Formula & Space group & Case & Method & Remark & Highest phonon wavenumber at q = 0 (without LO–TO splitting) [cm^-1] & experiment \\
\hline
WGa$_3$Sc$_3$O$_{12}$ & R3, rhombohedral & - & PET-MAD-S 1.6+D3(BJ) (machine-learned potential) & without LO-TO splitting & 892 & - \\
potassium niobate & Pm-3m, cubic & -2.25% biaxial strain parallel to (110) & SevenNet-0+D3(BJ) (machine-learned potential) & without LO-TO splitting & 540 & unstrained KNbO3 (cubic, Pm-3m): highest zone-centre phonon = 815 cm⁻¹ (1180 K, LO3 mode, IR reflectance) \\
PbIn$_4$SiP$_4$ & Amm2, orthorhombic & - & PET-OMAD-S (machine-learned potential) & without LO-TO splitting & 465 & - \\
zinc tetraphosphide & P2$_1$/c, monoclinic & - & SevenNet-l3i5 (machine-learned potential) & without LO-TO splitting & 413 & - \\
SiGe & Pmma, orthorhombic & +3.6% axial strain along [001] at fixed cross-section & GFN1-xTB (tight binding) & without LO-TO splitting & 399 & Si0.5Ge0.5 (diamond-type random alloy, Fd-3m): highest zone-centre phonon = 490 cm⁻¹ (film, 300 K, Raman scattering) \\
NiCdSi$_2$O$_6$ & C2/c, monoclinic & - & PET-OMat-S (machine-learned potential) & without LO-TO splitting & 979 & - \\
B2 RuTi & Pm-3m, cubic & - & GGA-PBE & without LO-TO splitting & 217 & - \\
aluminum hydride & R-3c, rhombohedral & - & GGA-PBEsol & without LO-TO splitting & 1935 & - \\
Sc$_3$HfN$_4$ & Pm-3m, cubic & uniaxial strain ∥ [001]: -1.5% & MACE-MPA-0 (machine-learned potential) & without LO-TO splitting & 525 & - \\
zinc-blende gallium antimonide & - & - & GGA-PBE & without LO-TO splitting & 211 & highest zone-centre phonon = 226 cm⁻¹ (by Raman scattering, on a bulk sample) \\
ZrAl$_2$BaO$_6$ & R32, rhombohedral & - & rigid-ion Morse (force field) & without LO-TO splitting & 866 & - \\
Pb2ZrTiO6 & Pmm2 & +1% biaxial strain in the (001) plane, other dimensions held & r²SCAN & without LO-TO splitting & 722 & - \\
W2SeTe3 & P3m1 & at 4.5 GPa & LDA & without LO-TO splitting & 286 & - \\
α-Ti & P63/mmc & -1.6% biaxial strain in the (0001) plane & EAM (force field) & without LO-TO splitting & 289 & - \\
Pb5C2Ge3 & I-4m2 & - & PET-OMAD-S (machine-learned potential) & without LO-TO splitting & 425 & - \\
AlLiNa$_2$H$_6$ & Fm-3m, cubic & uniaxial strain ∥ [110]: +2% & GGA-PBEsol & without LO-TO splitting & 1634 & - \\
SnCuNi$_2$ & Amm2, orthorhombic & - & PET-OMat-S (machine-learned potential) & without LO-TO splitting & 243 & - \\
NiFe$_3$Sb$_4$ & P2/m, monoclinic & - & SevenNet-l3i5 (machine-learned potential) & without LO-TO splitting & 233 & - \\
Au$_3$KO$_2$ & P-3m1, trigonal & at the lattice parameters of RbAu$_3$O$_2$ & GGA-PBE & without LO-TO splitting & 526 & - \\
FeLaSi & P4/nmm, tetragonal & -4.5% axial strain along [001] at fixed cross-section & GGA-PBEsol & without LO-TO splitting & 392 & - \\
ZrHf$_3$O$_8$ & P1, triclinic & - & MACE-MPA-0 (machine-learned potential) & without LO-TO splitting & 694 & - \\
TiSi$_2$O$_6$ & C2, monoclinic & +1% biaxial strain parallel to (100) & GGA-PBEsol & without LO-TO splitting & 1102 & - \\
Zn$_2$Hg$_2$CdS$_5$ & Imm2, orthorhombic & - & GGA-PBE & without LO-TO splitting & 301 & - \\
hafnium germanate & I-4m2, tetragonal & - & MACE-MPA-0 (machine-learned potential) & without LO-TO splitting & 698 & - \\
Fe$_2$OSe & I-4m2, tetragonal & - & PET-OMat-S (machine-learned potential) & not the ground state; without LO-TO splitting & 407 & - \\
tungsten dinitride & P-6m2, hexagonal & uniaxial strain ∥ [1-100]: +2% & GGA-PBE & without LO-TO splitting & 1048 & - \\
lead selenide & - & two-dimensional (2D) nanosheet, at the lattice parameters of SnSe & PET-OMat-S (machine-learned potential) & without LO-TO splitting & 155 & - \\
ScGaN2 & R-3m & on the lattice of ScInN2 & GGA-PBEsol & without LO-TO splitting & 527 & - \\
WAg3 & I4/mmm & - & EAM (force field) & doubtful: it relaxed to a cell whose proportions differ from the given one's by over 8%; without LO-TO splitting & 180 & - \\
ZrSSe & - & two-dimensional (2D) nanosheet & GFN1-xTB (tight binding) & without LO-TO splitting & 271 & - \\
PtAgCuTa & Pmmm & - & PET-OMat-S (machine-learned potential) & without LO-TO splitting & 181 & - \\
Hf$_3$Sn$_3$P$_5$N$_3$ & P-6, hexagonal & - & MACE-MPA-0 (machine-learned potential) & without LO-TO splitting & 569 & - \\